PET-OMat-S (machine-learned potential) gives LaNi₃Pb₂ in P6/mmm a mean atomic volume of 20.0 Å3/atom.

revTPSS gives wurtz-stannite Cu₂MgSe₄Si a harmonic average of the effective mass of holes over crystal directions of 0.464 m_e.

DFT-PBEsol gives Ge₂HfPt in Pmn2₁ ((001)-plane biaxial strain: +2%) a density of states N(E) averaged over approximately EF ± 0.2 eV of 0.390 states/eV per atom.

DFT-PBE gives ordered Hf₀.₅Zr₀.₅O₂ in Cmmm (under +6.75% shear between [100] and [010]) a calculated bandgap of 3.61 eV.

DFT-PBEsol gives AlCrF₅ in Immm (using the CrGaF₅ cell parameters) a maximum spin magnetic moment on a single atom of 3.512 μ_B.

DFT-PBEsol predicts that ordered Ta₀.₅Nb₀.₅Se₄ in P422 has a B0 of 53 GPa.

MACE-MPA-0 (machine-learned potential) predicts that C₂SiTa in R3m has a heat of formation of 0.05 eV/atom.

PBE+D3 predicts that rock-salt AgBr in Fm-3m (remark: without LO-TO splitting) has a highest optical phonon frequency at Γ of 74 1/cm. In the lab, it shows a highest zone-centre phonon of 79 cm⁻¹ (290 K, far-infrared reflection).

HSEsol gives an ultrathin sheet of CrSe₄Ta a calculated bandgap of 0.00 eV.

PBE+U predicts that Co₆Gd₄Hg₁₁Pr in Cmmm (remark: 4f levels left out) has a calculated lowest unoccupied minus highest occupied band energy on the Brillouin-zone sampling grid (can exceed the band gap, 0 if smaller than 0.1 eV) of 0.00 eV.

MACE-MPA-0 (machine-learned potential) predicts that HfTe₈W in P422 ((001)-plane biaxial strain: -2.25%) has a strain energy of 9.917 meV/atom and an average in-plane stress (tensile positive) of -2.474 GPa.

DFT-PBEsol gives HgS in P6₃/mmc a density of states N(E) averaged over approximately EF ± 0.2 eV of 0.228 states/eV per atom, a ⟨vF⟩ of 4.416 10⁵ m/s and an energy relative to the P63mc (form 1) phase of 208.2 meV/atom.